First-principles data

Calculations on FePdPt2 [P4/mmm] with LDA yield a calculated energy band gap of 0.00 eV. With GW (G0W0 from PBE), we obtain for Ag2AlGaO4 [P-3m1] a calculated energy band gap of 2.08 eV. With HSE06@PBE, we obtain for As2BrCa2IMg2 [Pmm2] (1 + 1 superlattice) a calculated energy band gap of 1.75 eV. Calculations on Li2NbO6Ta [R3] (1 + 1 superlattice) with PW91 yield a calculated energy band gap of 3.52 eV. With HSE06, we obtain for an ultrathin sheet of C (two layers, parallel, C over a hollow) a calculated energy band gap of 0.00 eV. Calculations on an ultrathin sheet of PtSe2 (two layers, turned 180°, Se over a deeper Se) with HSEsol yield a calculated energy band gap of 1.00 eV. With PBE+D3(BJ), we obtain for an ultrathin sheet of Cl2Mg (two layers, turned 180°, Cl over Cl) a calculated energy band gap of 5.94 eV. With HSE06, we obtain for tetragonal GeO2 a calculated energy band gap of 3.47 eV. Measurements on it find a band gap of 4.68 eV (rutile, 10 K, optical absorption). With revPBE, we obtain for As2BaNi2 [C2/m] a calculated energy band gap of 0.00 eV. In experiments on As2BaNi2 (C2/m), the band gap is 0 eV (a metal, no gap). With r2SCAN, we obtain for In2PSb [P-4m2] (remark: doubtful: the gap is so narrow that the bands may be crossed or inverted) a calculated energy band gap of 0.07 eV. Calculations on ZrHfGe2 [Pmmm] with MS2 yield a calculated energy band gap of 0.00 eV. With HSE03, we obtain for a sheet of InTe (two layers, turned 180°, Te over Te) a calculated energy band gap of 1.70 eV. With PBEsol, we obtain for 2H-WSe2 [P63/mmc] a calculated energy band gap of 0.82 eV. In the lab, it shows a band gap of 1.2 eV (n-type). With AM05, we obtain for 4H-ZnS [P63mc] a calculated energy band gap of 2.26 eV. As measured, it has a band gap of 3.85 eV (4H). With PBEsol, we obtain for BiLa4O4Sb [P4/nmm] (2 + 2 superlattice) a calculated energy band gap of 0.00 eV. Calculations on AsGa2P [P-4m2] (2 + 2 superlattice) with HSE06@PBE yield a calculated energy band gap of 1.91 eV. When AsGa2P (alloy, F-43m) is measured, the band gap is 2.0 eV (300 K). With HSE06, we obtain for AsCd2H [P4/mmm] a calculated energy band gap of 0.00 eV. With HSE06@PBE, we obtain for 1T-HfSe2 [P-3m1] a calculated energy band gap of 1.01 eV. As measured, it has a band gap of 1.1 eV. With MS2, we obtain for HfReV [Imma] a calculated energy band gap of 0.00 eV. With SCAN, we obtain for BaHfO6PbSn [P4mm] (1 + 1 superlattice) a calculated energy band gap of 3.07 eV. With HSE06, we obtain for an ultrathin sheet of SSeZr (two layers, turned 180°, Se over S) a calculated energy band gap of 1.09 eV. Calculations on NiRu2 [P-3m1] with r2SCAN yield a calculated energy band gap of 0.00 eV. Calculations on otavite (CCdO3) [R-3c] with PBEsol yield a calculated energy band gap of 2.75 eV. With SCAN, we obtain for an ultrathin sheet of PtSeTe (two layers, parallel, Te over Te) a calculated energy band gap of 0.00 eV.